Calculated properties

Compound & Space group & Case & Method & Remark & Result & lab value \\
\hline
YSc$_2$In$_3$Te$_6$ & C2/m & iodine substituting for tellurium (site 1 of 2), on 1 of 18 sublattice sites & optB88-vdW & doubtful: it includes the strain energy of another functional's geometry & energy of substitution 0.1 eV & - \\
BeZn$_3$Te$_4$ & P3m1 & chlorine substituting for tellurium (site 3 of 4), on 1 of 16 sublattice sites & mBJ & doubtful: the moment doesn't fit the electron count, so bands are partly filled on this k-mesh & computed largest gap near E$_F$ 1.644 eV; computed energy of the lowest unoccupied state relative to the highest occupied state 0.000 eV & - \\
K$_3$VO$_4$ (100) & I$\bar{4}$2m & 11.1 Å thick layer & BLYP & - & computed bandgap 3.2 eV & - \\
Ca2NiWO6 & P21/c & S substituting for O (site 3 of 3), 1 in 24 & WC & - & total magnetic moment per cell 8 Bohr magnetons; maximum site-projected spin moment 1.557 Bohr magnetons & - \\
Sr$_2$CaZn$_9$ (100) & C2/m & 9.0 Å thick layer & PBEsol & - & surface energy γ 0.7 J m⁻² & - \\
MgMoN$_2$ & P6$_3$/mmc & - & HSE06 & - & lattice parameter a 2.891 angstrom; c-axis length 10.49 angstrom & a = 2.924 Å (powder XRD) \\
MoCu$_5$ & P2/m & - & r2SCAN & - & density of states N(E) averaged over approximately E$_F$ ± 0.4 eV 0.517 states/eV per atom & - \\
ScAlNb$_2$O$_8$ & Cm & neutral vacant oxygen site (site 3 of 8), 36-atom host supercell, chemical potentials taken from the elemental phases & r2SCAN & - & E$_{form}$ 6.3 eV & - \\
GeI2 & P63mc & sheet, 1 layer & HSE06 & - & computed smallest direct gap 3.211 eV; hole conductivity effective mass (directional harmonic mean) 0.757 m₀ & bulk GeI2 (P-3m1): band gap 2.59 eV (optical measurement) \\
LaRu$_2$Sb$_2$ (101) & I4/mmm & 4.1 Å thick layer & r2SCAN & - & work function φ 4.5 eV & - \\
Rb$_2$Cd$_5$As$_4$ & Cmcm & indium substituting for cadmium (site 3 of 3), on 1 of 20 sublattice sites & r2SCAN+D3(BJ) & - & energy of substitution 0.4 eV & - \\
Hf5C4N & C2/m & (100) surface, 4.7 Å film & PET-MAD-S 1.6 (machine-learned potential) & - & surface energy γ 4.3 J m⁻² & - \\
NaBa2Ta3O9 & P-3m1 & neutral B interstitial, 30-atom cell, from the pure elements & SevenNet-0 (machine-learned potential) & - & E$_{form}$ 2.8 eV & - \\
Cu$_4$Si (110) & I4/m & 7.9 Å thick layer & r2SCAN & - & surface energy γ 1.7 J m⁻² & - \\
FePt3Ga & C2/c & (100) surface, 4.4 Å film & r2SCAN & - & mean nearest-neighbour (NN) spacing 2.525 angstrom; geometric slab thickness excluding atomic radii 2.726 angstrom; shortest interatomic distance 2.459 angstrom & - \\
RbCaVCl$_6$ & P312 & - & TM & - & maximum site-projected spin moment 1.855 Bohr magnetons & - \\
FeB & Cmcm & lithium substituting for iron, on 1 of 12 sublattice sites & SevenNet-l3i5 (machine-learned potential) & - & energy of substitution 0.5 eV & - \\
In$_2$BiSe$_2$S$_2$ & Imma & - & PBEsol & - & V/N 27 Å^3/atom & - \\
Fe6AlSi & P4/mmm & Ga substituting for Si, 1 in 4 & mBEEF & - & density of states N(E) averaged over approximately E$_F$ ± 0.4 eV 0.456 states/eV per atom; spin polarization ratio near the Fermi energy -30.23 %; total magnetic moment per cell 56.45 Bohr magnetons; maximum site-projected spin moment 2.505 Bohr magnetons & - \\
LiSr$_2$Fe$_2$N$_3$ & C2/c & indium substituting for iron, on 1 of 8 sublattice sites & PBEsol & - & energy of substitution 2.6 eV & - \\
Mg$_2$La$_3$Ag & P4/mmm & gold substituting for silver, on 1 of 4 sublattice sites & PET-OMAD-S (machine-learned potential) & - & energy of substitution -1.1 eV & - \\
PdAg2GaF6 & P-1 & neutral He interstitial, 30-atom cell, from the pure elements & OFR2 & doubtful: it includes the strain energy of another functional's geometry & E$_{form}$ 0.7 eV & - \\
HfFe$_6$Sn$_6$ (10$\bar{1}$1) & P6/mmm & 4.1 Å thick layer & PBEsol & not the ground state & magnetic moment per atom 1.2 Bohr magnetons per atom & - \\
PtPd$_2$Ge$_4$ (11$\bar{2}$0) & R$\bar{3}$m & 9.8 Å thick layer & HSE03 & - & computed bandgap 0.0 eV & - \\
Nb$_{10}$Mo & C2/m & neutral vacant niobium site (site 4 of 5), 33-atom supercell & HSE03 & - & density of states N(E) averaged over approximately E$_F$ ± 0.4 eV 1.128 states/eV per atom & - \\
TiMnFeCo & F$\bar{4}$3m & - & vdW-DF-C09 & doubtful: it includes the strain energy of another functional's geometry & ΔH$_f$ -0.2 eV atom⁻¹ & - \\
Fr$_3$Y$_2$LuS$_6$ & C2/m & - & PET-MAD-S 1.6+D3(BJ) (machine-learned potential) & - & polycrystalline shear modulus in the Voigt-Reuss-Hill approximation 25.50 GPa; aggregate Young's modulus Y (VRH) 63.87 GPa; maximum zone-centre phonon frequency ω$_{max}$ of the modelled cell 266.5 cm⁻¹; enthalpy of mixing ΔH$_{mix}$ from the R$\bar{3}$m end members FrLuS$_2$ and FrYS$_2$ -0.054 meV per atom; ν$_H$ 0.252; polycrystalline longitudinal sound velocity 3.658 km s⁻¹ & - \\
TiTaWRu & P4mm & neutral vacant tungsten site, 32-atom host supercell, chemical potentials taken from the elemental phases & PBEsol & - & E$_{form}$ 2.7 eV & - \\
La$_5$ScAs$_2$S & Cm & - & PBEsol & - & ΔH$_f$ -1.1 eV atom⁻¹ & - \\
Hf$_2$PtAl$_2$ & P4/mbm & zinc substituting for aluminum, on 1 of 16 sublattice sites & r2SCAN+SOC & doubtful: it includes the strain energy of another functional's geometry & energy of substitution 0.7 eV & - \\
KTaS$_5$ & P2$_1$/c & neutral native sulfur interstitial, 56-atom supercell & r2SCAN & - & maximum change in position of a host atom 1.542 angstrom & - \\
Ti$_3$TaGa$_2$N$_2$ & P3m1 & iron substituting for gallium (next to 6 Ga and 6 Ti), on 1 of 8 sublattice sites & PBEsol & - & density of states N(E) averaged over approximately E$_F$ ± 0.4 eV 0.472 states/eV per atom; spin polarization ratio near the Fermi energy -2.52 %; total magnetic moment per cell 1.669 Bohr magnetons; maximum site-projected spin moment 2.284 Bohr magnetons & - \\